Within HSE06, MgAu2F8 (P2_1/c, No. 14) is found to have a theoretical minimum direct band gap of 4.20 eV. Within HSE06, CuCd2InSe4 (Cm, No. 8) is found to have a theoretical minimum direct band gap of 0.70 eV and a theoretical E_gap with SO coupling of 0.66 eV. Experimentally, CuCd2InSe4 (alloy, F-43m) has a band gap of 1.05 eV.